First-principles data

## fcc Cu
DFT (r2SCAN) results
bulk modulus: 161 GPa
measured: bulk modulus = 137.8 GPa

## α-WP2, [010] axis strained uniaxially by -3%
DFT-PBEsol results
unit cell dimension a: 8.483 Å
b: 3.055 Å
lattice parameter c: 7.512 Å
ρ: 9.598 g/cm3
mean nearest-neighbour (NN) spacing: 2.372 Å
minimum distance from P to its nearest neighbors: 2.182 Å
measured: WP2 (alpha, monoclinic OsGe2-type, C2/m): a = 8.49, b = 3.162, c = 7.456 Å (single crystal, single-crystal X-ray diffraction, on the paper's own axes); unstrained WP2 (α, C2/m): density = 9.3 g/cm³

## CaZrPd4P4 (C2/m), -0.5% equibiaxial strain in (100)
DFT-PBE results
atomic volume: 16 A^3/atom

## IrCoNi6Si8 (Pm)
DFT-PBE results
electronic density of states near the Fermi level (within about 0.4 eV): 0.288 states/eV per atom